TaPt2Ni (space group I4/mmm) was studied in r2SCAN, where its volume equals 14.5 Å³ per atom.

Within PBEsol, U2AsPS2 (space group P4/nmm) (2 + 2 superlattice) is found to have a volume of 18.5 Å³ per atom.

Within SevenNet-0 (machine-learned potential), Ca2Pb4Te3Se3 (space group Pmmm) (1 + 1 superlattice) is found to have a volume of 31.9 Å³ per atom.

Within r2SCAN, Y4C2SeS (space group R3m) (1 + 1 superlattice) is found to have a volume of 19.7 Å³ per atom.

Hf2V2FeRuNi2 (space group Pmm2, #25) (superlattice, 1/1 stacking) was studied in PET-OMat-S (machine-learned potential), where its volume equals 14.3 Å³ per atom.

Within PET-OMat-S (machine-learned potential), Ba4GeP (space group P4/mmm, #123) is found to have a volume of 41.2 Å³ per atom.

Experimentally, HgTe (F-43m) has a volume of 34.01 Å³/atom (diffraction). Within r2SCAN, wurtzite mercury telluride (remark: doubtful) is found to have a volume of 35.6 Å³ per atom.

intermetallic Sr3Zn (space group P4/mmm, #123) was studied in r2SCAN, where its volume equals 41.8 Å³ per atom.